| formula | space group | case | functional | remark | result | experiment |
|---|---|---|---|---|---|---|
| Ag₇Ge | Fm3̄m | (001) in-plane biaxial strain of +1% | r2SCAN | - | electronic density of states near the Fermi level (within about 0.2 eV) 0.266 states/eV per atom; ΔE vs. the undeformed cell 0.742 meV/atom; mean in-plane stress σ∥ (positive = tensile) 0.739 GPa | - |
| ZrIr₂Si | Cmcm | (010) in-plane biaxial strain of -1.5% | PBEsol | - | electronic density of states near the Fermi level (within about 0.2 eV) 0.564 states/eV per atom; ΔE vs. the undeformed cell 10.41 meV/atom; mean in-plane stress σ∥ (positive = tensile) -7.294 GPa | - |
| Ga4Al4Sb5As3 | P3m1 | - | PET-OMat-S (machine-learned potential) | - | volume per atom 28 Å³ per atom | - |
| Cu₂AuAl | P4/mmm | - | SOGGA | - | softest optical mode frequency at q = 0 (negative if unstable) 138.6 cm^-1 | - |
| SnAu2SbBi2 | Cm | - | HSE06 | doubtful: it relaxed to a cell whose proportions differ from the given one's by over 8% | bulk elastic modulus 50 GPa | - |
| Tl₂PdSe₂ | Immm | - | PET-OMAD-S (machine-learned potential) | - | heat of formation -0.3 eV/atom | - |
| AgAlP₂SeS₅ | P1 | - | B1WC | - | theoretical lowest direct band-gap energy E_dir 3.124 eV | - |
| Hf₂Ti₄PdSb | Pm | - | HSE06 | - | electronic density of states near the Fermi level (within about 0.2 eV) 0.643 states/eV per atom | - |
| TaAl | Pm3̄m | - | HISS | doubtful | mean magnitude of the group velocity on the Fermi surface 5.692 10⁵ m/s | - |
| SbNS2F6 | C2/m | at 2 GPa | HSE06+D3 | - | length of lattice vector a 9.458 Å; c-axis lattice parameter 5.204 Å; density 3.323 g cm⁻³; ⟨dNN⟩ 1.767 Å; ΔV/V -11.10 % | SbNS2F6 (C2/m): a = 9.74, b = 6.644, c = 5.334 Å (single crystal, 183.2 K, single-crystal X-ray diffraction, on the paper's own axes) |
| 1T-platinum(IV) selenide | - | - | LDA | - | electronic density of states near the Fermi level (within about 0.2 eV) 0.242 states/eV per atom; mean magnitude of the group velocity on the Fermi surface 3.774 10⁵ m/s | - |
| Ag₂CdSiSe₄ | I4̄2m | - | PBE0 | doubtful | theoretical lowest direct band-gap energy E_dir 2.093 eV | - |
| Li₂CdSiS₂Se₂ | Fmm2 | - | PBEsol | doubtful | direction-averaged hole mass mh (harmonic mean) 0.957 m_e | - |
| Sr₃Zn₂P₄ | C2/m | - | PBEsol | - | bulk elastic modulus 59 GPa | - |
| FeIn₃ | P4₂/mnm | using the RuIn₃ cell parameters | PBEsol | - | magnetic moment 0.3 μ_B/atom | - |
| Ga₂AlN₂P | P3m1 | pressure: 5 GPa | r2SCAN | - | volume per atom 13 Å³ per atom | - |
| NpAu₂Ge₂ | I4/mmm | ε_[100] = +0.75%, uniaxial | LDA | not the ground state | electronic density of states near the Fermi level (within about 0.2 eV) 2.348 states/eV per atom; spin polarization near the Fermi level 88.39 %; maximum local spin moment 3.701 μB | - |
| BeHgC₂N₄ | C222 | - | HSE06 | - | theoretical lowest direct band-gap energy E_dir 3.701 eV | - |
| OsO₄ (osmium tetraoxide) | I4̄2m | - | GW (G₀W₀@HSE06) | - | theoretical lowest direct band-gap energy E_dir 7.154 eV | - |
| CsKPdSi₂ | P3m1 | using the CsRbPdSi₂ cell parameters | r2SCAN | - | bulk elastic modulus 17 GPa | - |
| SrWO₄ (strontium tungsten oxide) | P2/c | ε_[001] = +3%, uniaxial | M05 | - | theoretical lowest direct band-gap energy E_dir 5.929 eV | - |
| C₆H₈N₃S₅Re | P1̄ | - | r2SCAN+rVV10 | - | electron band mass 3.12 m_e | - |
| Cs₂LiYI₆ | Fm3̄m | - | B1WC | - | theoretical lowest direct band-gap energy E_dir 3.992 eV | - |
| FeAlSn | I4mm | (001) in-plane biaxial strain of +1.5% | PBEsol | - | length of lattice vector a 3.326 Å; c-axis lattice parameter 8.361 Å; density 7.237 g cm⁻³; ⟨dNN⟩ 2.623 Å; minimum distance from Fe to its nearest neighbors 2.638 Å; distance from Fe to its farthest first-shell neighbor 3.326 Å | - |
| C₁₆H₁₁ClO | P1 | - | r2SCAN+D3(BJ)-ATM | doubtful | electron band mass 6.01 m_e | - |
| Ta₄Au | Fmmm | - | EAM (force field) | doubtful: it relaxed to a cell whose proportions differ from the given one's by over 8% | bulk elastic modulus 168 GPa | - |
| Cd₃ZnTe₂Se₂ | Cm | P1 configuration, 50% heteroatomic pairs | PET-OMAD-S (machine-learned potential) | - | bulk elastic modulus 47 GPa | - |
| CoAu₂In | Pmmm | - | SevenNet-0 (machine-learned potential) | - | elastic Debye temperature θD 105.4 K | - |
| Pd₆In₂BiSb | P6̄m2 | - | MACE-MPA-0 (machine-learned potential) | - | heat of formation -0.3 eV/atom | - |
| thortveitite-type In2Ge2O7 | C2/m | +1.5% shear strain between [001] and [010] | HSE06 | - | theoretical E_gap 3.9 eV | unstrained In2Ge2O7 (C2/m): band gap = 4.43 eV |
| CrVO₄ (chromium(III) vanadate) | Cmmm | - | PBEsol | - | heat of formation -2.2 eV/atom | - |
| In₃Bi₃Se₇S | R3m | (112̄0) in-plane biaxial strain of +2.25% | PBEsol | - | electronic density of states near the Fermi level (within about 0.4 eV) 0.253 states/eV per atom; ΔE vs. the undeformed cell 4.356 meV/atom; mean in-plane stress σ∥ (positive = tensile) 1.109 GPa | - |